Calculated properties

## Ag4GeSb3 [Pm-3m]
PBEsol results
density of electronic states g(E) within roughly 0.4 eV on either side of the Fermi level: 0.476 states/eV per atom

## TaCo (110) [#63], 4.2 Å thick film
r2SCAN results
surface formation energy: 2.64 J m-2

## SrMoO₄ (100) [#63], 11.4 Å thick film
TASK results
electron affinity χ: 2.68 eV

## WCl₃Br [#12], Br-site Te, sublattice concentration 1/6
rVV10 results
a: 12.02 Å
length of lattice vector b: 6.748 Å
c lattice constant: 8.041 Å
average of the 2 shortest interatomic distances from the doping site: 2.759 Å
relative variation of the volume per atom: 0.662 %

## Co5IrPd6 [Cm], close pair
r2SCAN results
density of electronic states g(E) within roughly 0.4 eV on either side of the Fermi level: 0.849 states/eV per atom
spin polarization around the Fermi energy: -54.24 %
largest atomic spin magnetic moment: 2.205 μB
E(pair) − E(isolated defects): 0.051 eV

## WVS₃Te [#156], neutral S-site vacancy (site 5 of 6), 36-site supercell
rVV10 results
density of electronic states g(E) within roughly 0.4 eV on either side of the Fermi level: 0.363 states/eV per atom
spin polarization around the Fermi energy: -7.04 %
cell spin magnetic moment: 3.932 μB
largest atomic spin magnetic moment: 0.697 μB

## Sr₂NbSbO₇ [#8]
SOGGA11 results
calculated band gap Eg: 2.60 eV

## Rh2ZnIn2 [P4/mbm], neutral In vacancy, 30-atom cell, from the pure elements
r²SCAN+rVV10+SOC results
remark: doubtful
defect formation enthalpy ΔHf: 2.09 eV

## Ba2Zn4In3Sn [P-4m2], Li substituting for Zn (site 2 of 3), 1 in 16
vdW-DF3-opt1 results
density of electronic states g(E) within roughly 0.4 eV on either side of the Fermi level: 0.444 states/eV per atom

## ZrFeP [#62]
PBEsol results
ΔHf: -1.20 eV per atom

## HfMoN2 [Pnma], (010) surface, 7.5 Å film
PBEsol results
density of electronic states g(E) within roughly 0.2 eV on either side of the Fermi level: 0.425 states/eV per atom

## Pd₂F₅ [#2], F-site Cl (site 2 of 3), sublattice concentration 1/20
BEEF-vdW results
remark: doubtful: it includes the strain energy of another functional's geometry
ΔE_sub: 1.29 eV

## HfTaAg (001) [#129], 9.6 Å thick film
PBEsol results
E_vac − EF: 4.25 eV

## Cu₂AlTeSe₂ (110) [#36], 11.9 Å thick film
mBEEF results
remark: doubtful: it includes the strain energy of another functional's geometry
surface formation energy: 0.36 J m-2

## SrGeN₂ (110) [#122], 4.0 Å thick film
TASK results
IP: 3.45 eV

## HfO2 [Pca21], In substituting for Hf, 1 in 8
r2SCAN results
cell spin magnetic moment: 1 μB
largest atomic spin magnetic moment: 0.143 μB

## MnFe₂Al [#216]
r2SCAN results
remark: doubtful: the cell may not be fully relaxed
largest atomic spin magnetic moment: 3.241 μB

## Ca₂Au₆Sb (101̄0) [#164], 22.0 Å thick film
PBEsol results
surface formation energy: 0.92 J m-2

## SrCaF2 [R-3m], (11-20) surface, 12.3 Å film
r2SCAN results
E_vac − EF: 2.36 eV

## Rb2PdSSe [Cmc21], (100) surface, 3.7 Å film
MS-PBEl results
remark: doubtful: it includes the strain energy of another functional's geometry
surface formation energy: 0.39 J m-2

## ordered Ga₀.₈₇₅Al₀.₁₂₅P₀.₅As₀.₅ [#160]
HSE06 results
calculated maximum gap around the Fermi energy: 1.963 eV
calculated highest occupied to lowest unoccupied eigenvalue gap: 1.963 eV

## YPt2In [P21/m]
HSE06 results
remark: doubtful: it includes the strain energy of another functional's geometry
ΔHf: -1.08 eV per atom

## NaRuPb₂O₆ (001) [#14], 8.1 Å thick film
PBEsol results
remark: doubtful: the cells may differ in a second way, such as a distortion that only some of them made, so their differences needn't come from the stated change
E_vac − EF: 4.47 eV

## ordered Hf₀.₅Zr₀.₅TiAs [#63]
PET-OMAD-S (machine-learned potential) results
ΔHf: -1.01 eV per atom

## PdNiSn₂ (101̄0) [#164], 3.5 Å thick film
SevenNet-0 (machine-learned potential) results
surface formation energy: 0.79 J m-2

## NiCu₂Zn₃ [#164], neutral antisite Ni on the Zn sublattice (next to 5 Cu and 3 Ni), 36-site supercell
PBEsol results
density of electronic states g(E) within roughly 0.4 eV on either side of the Fermi level: 0.385 states/eV per atom

## ScSbSe₂Te, Te-site S (next to 3 Sb) in a sheet, sublattice concentration 1/6
HSE12s results
remark: doubtful
IP: 5.27 eV

## cubic antiperovskite Ca3GeO [Pm-3m]
HSEsol results
calculated maximum gap around the Fermi energy: 0.552 eV
calculated highest occupied to lowest unoccupied eigenvalue gap: 0.552 eV
experiment: Ca3GeO (Imma): band gap 0.8 eV (powder, diffuse reflectance)

## InBi [#129], In-site Al, sublattice concentration 1/16
LDA results
density of electronic states g(E) within roughly 0.4 eV on either side of the Fermi level: 0.357 states/eV per atom

## W2RuAl5 [P4/mmm], Hg substituting for Al (next to 8 Al and 4 W), 1 in 20
r2SCAN results
a: 3.824 Å
c lattice constant: 8.184 Å
average of the 12 shortest interatomic distances from the doping site: 2.851 Å
relative variation of the volume per atom: 1.192 %

## L12 FePt₃
PBEsol results
cell volume per atom: 14.3 Å³/atom
experiment: volume 14.42 Å³/atom (diffraction)

## Ba₉BiAs₂O₃ [#164]
PBEsol results
ΔHf: -1.56 eV per atom